{"formula": "CoMn3Si4", "sg": "R3", "xc": "r2SCAN", "max. atomic moment [μB]": 2.10, "net magnetization [T]": 0.79, "absolute spin polarisation at the Fermi level [%]": 58, "energy by which FM order is favored over the best competing order [meV per magnetic atom]": 34}
{"formula": "MoSc4N4", "sg": "Cmcm", "xc": "r2SCAN", "V/N [Å³/atom]": 12.0}
{"formula": "LaTiAg6", "sg": "P3m1", "xc": "r2SCAN", "formation energy from the elements [eV per atom]": -0.11}
{"formula": "Cr2Si", "sg": "I4/mmm", "xc": "r2SCAN+rVV10", "theoretical density [g/cm³]": 6.30, "E_coh per atom [eV per atom]": 4.19, "total DOS at the Fermi energy [per eV per atom]": 1.066}
{"formula": "zinc-blende BP", "sg": "F-43m", "xc": "diffusion Monte Carlo on cohesion (with LDA's fixed nodes, against r2SCAN)", "DMC correction to E_coh [eV per atom]": -0.06}
{"formula": "MoLa3As5", "sg": "P4bm", "xc": "r2SCAN+rVV10", "formation energy from the elements [eV per atom]": -1.23}
{"formula": "FeLuSi2", "sg": "Cmcm", "xc": "r2SCAN", "formation energy from the elements [eV per atom]": -0.54}
{"formula": "L21 AlFeCo2", "case": "(1 1 1) surface plane", "xc": "r2SCAN", "γ_surf [J/m²]": 2.98}
{"formula": "VPO5", "sg": "Pmmn", "xc": "r2SCAN", "V/N [Å³/atom]": 13.6, "expt.": "VPO5 (Pnma): volume = 11.87 Å³/atom (diffraction)"}
{"formula": "Be2FeMo2", "sg": "P4/mbm", "xc": "r2SCAN", "theoretical density [g/cm³]": 7.62, "energy above the convex hull of competing phases [meV atom⁻¹]": 100, "E_coh per atom [eV per atom]": 4.81, "total DOS at the Fermi energy [per eV per atom]": 0.39}
{"formula": "Be2LiBO4", "sg": "I-4", "xc": "r2SCAN", "modulus of rigidity (G) [GPa]": 140, "E [GPa]": 344}
{"formula": "Fe2Zn7O10", "sg": "R3m", "xc": "r2SCAN+U", "E [GPa]": 132}
{"formula": "VMnO4", "sg": "P2_1", "xc": "a test of r2SCAN+U's magnetic order (no splitting calculated)", "HSE06 mean altermagnetic band splitting [eV]": 0.000}
{"formula": "Bi2SiS5", "sg": "P2_1", "xc": "r2SCAN+rVV10", "calculated minimum direct band gap [eV]": 1.77}
{"formula": "SiO2", "sg": "I-42d", "case": "compare: structure", "xc": "LDA", "volume in the local-density approximation [Å³/atom]": 14.87, "LDA formation energy [eV per atom]": -2.754, "expt.": "SiO2 (P3221): volume = 12.55 Å³/atom (diffraction); SiO2 (alpha, P3121): formation enthalpy = -910.94 kJ/mol (298 K)"}
{"formula": "Al5Os8Re2Ta5", "sg": "I4/m", "xc": "r2SCAN", "V/N [Å³/atom]": 14.9}